Computed values

compound	symmetry	system	theory	remark	computed bandgap [eV]	experiment
SnPtS₂Se₂	P2/m, no. 10	-	DFT-LDA	-	0.63	-
NaBi	P4/mmm	(110) surface, 9.6 Å film	DFT (PBEsol)	-	0.00	bulk NaBi (L1_0, P4/mmm): band gap 0 eV (a metal, no gap)
Sc₆Y₃GaN₁₀	Amm2, no. 38	-	DFT (PBEsol)	doubtful: the gap is so narrow that the bands may be crossed or inverted	0.07	-
MgZnSiGeO₆	R3, no. 146	-	GW (G0W0 from PBE)	-	5.54	-
MoSeTe	P3̄m1, no. 164	2D sheet, 2 layers	PBE0@PBE	-	1.80	-
In2Te3	R-3m	-	r²SCAN+rVV10	-	0.00	In2Te3 (α, F-43m): band gap 1.1 eV (298 K)
ZrTi₂N₃	P3̄m1, no. 164	-	BLYP	-	0.00	-
GeSi₃(010)	P2₁/m, no. 11	3.9 Å film, hydrogen-capped	hybrid DFT (HSE06)	-	3.64	-
Sn2GeSi	R3m	(11-20) surface, 6.4 Å film, hydrogen-capped	DFT-LDA	-	1.18	-
InGaSb₂(112̄0)	P3m1, no. 156	6.7 Å film	AM05	-	0.56	bulk Ga0.5In0.5Sb (alloy, F-43m): band gap 0.43 eV
tetragonal TlInTe₂	I4/mcm, no. 140	-	DFT (PBE)	-	0.54	band gap 0.86 eV (indirect)
In₄AlP₃Sb₂(010)	R3m, no. 160	4.3 Å film	DFT (PBEsol)	-	1.58	-
ThCu₂Ge₂	-	(100)-oriented film, about 8 Å thick (on the ordered crystal's own axes), with Ni for the outermost Cu	DFT (PBEsol)	-	0.00	-
Ge₂SeTe	P2₁/m, no. 11	2D sheet, 1 layer	PBE0@PBE	-	1.50	-
AlSc₄N₅	I4/m, no. 87	-	hybrid DFT (HSE06)	-	1.29	-
Nowotny–Juza LiZnN(110)	-	8.7 Å film	HSE06@PBE	-	1.47	bulk LiZnN (F-43m): band gap 1.91 eV (at an unstated temperature)
1T-HfS₂	P3̄m1, no. 164	2D sheet, 2 layers	HSE06@PBE	-	2.05	HfS2 (P-3m1): band gap 1.96 eV (n-type)
Al₄In₂WO₁₂	P1, no. 1	-	PBE0	-	5.07	-
Ni2MnIn	Fm-3m	(110) surface, 8.6 Å film	PW91	-	0.00	-
Sc3InN4	I4/mmm	(100) surface, 6.8 Å film	HSE03	-	2.07	-
rock-salt BaO	-	-	DFT (r2SCAN)	-	2.39	band gap 4.2 eV (single crystal)
BaGa2As2	P21/c	(010) surface, 15.2 Å film	PBE0@PBE	-	1.67	-
MgScInC2	P-4m2	-	HSEsol	-	1.71	-
MgScAlO4	R3m	(11-20) surface, 6.5 Å film	revPBE	-	3.88	-